At the PBEsol level, NbPt3 in P21/m shows a DOS within ~0.4 eV of E_F of 0.522 states/eV per atom.
According to PBEsol, AlGa3Sb4O16 in C2 has a formation energy from the elements of -1.82 eV atom⁻¹.
According to r²SCAN+SOC, a neutral Ba vacancy (site 1 of 3) in Ba5Ga2Sb in Fmmm (32-atom cell, from the pure elements) (remark: doubtful: it includes the strain energy of another functional's geometry) has a formation enthalpy of 0.61 eV.
According to PBEsol, the (11-20) facet of PtCu3 in R-3m (4.0 Å film) has a vacuum work function of 4.87 eV.
According to PBEsol, the (010) facet of Pt2GeSi in Pmc21 (12.0 Å film) has a vacuum work function of 4.72 eV.
According to LDA, Ba4In4AsP3 in Pm (remark: doubtful: it includes the strain energy of another functional's geometry) has a formation energy from the elements of -0.85 eV atom⁻¹.
According to HISS, Hf2WAl2Ga in C2/m has a polycrystalline shear wave velocity of 3.217 km/s and a θ_D from the mean sound velocity of 410.8 K.
At the LDA level, neutral interstitial Se in Mg2Pb5S4Se3 in R3m (42-atom cell, from the pure elements) (remark: doubtful: it includes the strain energy of another functional's geometry) shows a formation enthalpy of 1.30 eV.
According to HISS, Sc4Rh2Ga in R-3m has a computed E_gap of 0.00 eV.
At the PBEsol level, a neutral Ba vacancy in BaRh2Zn2 in I4/mmm (25-atom cell) shows an avg. 1NN radial relaxation around the defect (+ outward, − inward) of -0.153 angstrom and a largest displacement of a host atom of 1.336 angstrom.
At the PBEsol level, Hf-site W in HfZrN2 in P-6m2 (1 in 9) shows a DOS within ~0.4 eV of E_F of 0.275 states/eV per atom.
According to HISS, the (001) facet of Au4Cu4Ge in I4/mmm (3.8 Å film) (remark: doubtful) has a DOS within ~0.2 eV of E_F of 0.425 states/eV per atom.
At the r2SCAN level, CrCo8 in I4/mmm (remark: doubtful: the cells may be in different spin or electronic states, so their differences needn't come from the stated change) shows a DOS within ~0.4 eV of E_F of 0.888 states/eV per atom, an electron spin polarization in an energy window around E_F of -17.23 % and a largest local spin magnetic moment μ_spin of 2.691 μB.
According to PBEsol, the (110) surface of CoCu3Al4 in P4/mmm (10.3 Å film) has a DOS within ~0.2 eV of E_F of 0.368 states/eV per atom, an electron spin polarization in an energy window around E_F of -2.61 % and a largest local spin magnetic moment μ_spin of 0.074 μB.
At the r2SCAN level, MgAg5Zn in P4/mmm shows an a-axis lattice constant of 4.146 angstrom and a c lattice constant of 7.291 angstrom.
According to r²SCAN+SOC, Te-site I (site 1 of 3) in Ba2AlTe4 in P21/m (1 in 16) (remark: doubtful) has a DOS within ~0.4 eV of E_F of 0.123 states/eV per atom.
According to r²SCAN+SOC, Au substituting for Rh in Sr5RhAg2 in P-1 (1 in 4) has a DOS within ~0.4 eV of E_F of 0.608 states/eV per atom.
As measured, CuWO4 (P-1) has an ordered moment of 0.67 μB (for Cu). According to r²SCAN+rVV10, triclinic copper(II) tungstate (remark: not the ground state) has a largest local spin magnetic moment μ_spin of 0.706 μB.
According to SevenNet-l3i5 (machine-learned potential), monoclinic lanthanum tantalate in P21/c has a formation energy from the elements of -3.25 eV atom⁻¹.
According to SevenNet-0 (machine-learned potential), La3Rh2In2Ga in Amm2 has a G_VRH of 13.89 GPa, an E_VRH of 38.81 GPa, a highest zone-center phonon frequency of the computed cell of 128.8 cm⁻¹, an energy relative to the composition-weighted average of La3Rh2In3 and La3Rh2Ga3 in their P-62m forms of 2.195 meV atom⁻¹, an isotropic Poisson ratio (VRH) of 0.397 and a longitudinal wave velocity of the polycrystalline aggregate of 3.293 km/s.
According to PET-OMat-S (machine-learned potential), the (100) facet of VNi2Ga in I4/mmm (7.8 Å film) has a surface energy γ of 1.76 J/m2.
At the PBEsol level, Ni-site Zn (site 1 of 2) in Pt5Ni3 in P4/mmm (16.7% Zn) (remark: doubtful) shows a total spin moment per cell of 5.751 μB.
According to HSE06+D3(BJ), Zn-site Cu in CdSnZnO3 in P21/m (1 in 4) (remark: doubtful: it includes the strain energy of another functional's geometry) has an energy of substitution of 1.67 eV.
At the PET-OMat-S (machine-learned potential) level, Fe3Co2Si3 in Cmmm shows a G_VRH of 73.29 GPa, an E_VRH of 196.7 GPa, a highest zone-center phonon frequency of the computed cell of 389.9 cm⁻¹, an isotropic Poisson ratio (VRH) of 0.342, a longitudinal wave velocity of the polycrystalline aggregate of 6.548 km/s and a polycrystalline shear wave velocity of 3.211 km/s.